First-principles data

## Ga3InP3Sb in R3m
r2SCAN meta-GGA results
heat of formation: -0.3 eV/atom

## IrRuHfY in I4/mmm
DFT-LDA results
remark: doubtful: it includes the strain energy of another functional's geometry
heat of formation: -0.8 eV/atom

## Si3As4 in Fd-3m
PET-MAD-S 1.6 (machine-learned potential) results
heat of formation: 0.1 eV/atom

## LiNaTe in P4/nmm
r2SCAN meta-GGA results
heat of formation: -1.2 eV/atom

## Cu8PtNi in P2/m
AM05 results
heat of formation: 0.0 eV/atom

## GaAgMgTe3 in Cm
SCAN results
remark: doubtful: it includes the strain energy of another functional's geometry
heat of formation: -0.5 eV/atom

## MgScGe2 in P4/mmm
DFT (PBEsol) results
heat of formation: -0.5 eV/atom

## GaSbSe4 in P-42c
r2SCAN meta-GGA results
remark: doubtful: it includes the strain energy of another functional's geometry
heat of formation: -0.3 eV/atom

## Ta2Si (ditantalum silicide) in P63/mmc
HSE06 hybrid DFT results
remark: doubtful: it includes the strain energy of another functional's geometry
heat of formation: -0.3 eV/atom
measured: Ta2Si (I4/mcm): formation enthalpy = -127 kJ/mol (298 K)

## ZnCu3V2 in P4/mmm
DFT (PBEsol) results
heat of formation: 0.0 eV/atom

## PdIn in P63/mmc
HSE06 hybrid DFT results
heat of formation: -0.6 eV/atom
measured: PdIn (Pm-3m): formation enthalpy = -122.8 kJ/mol, or -0.6364 eV/atom (powder, 320 K, liquid-tin solution calorimetry)

## ordered GaSe0.75S0.25 in P63mc
rev-vdW-DF2 results
remark: doubtful: it includes the strain energy of another functional's geometry
heat of formation: -0.6 eV/atom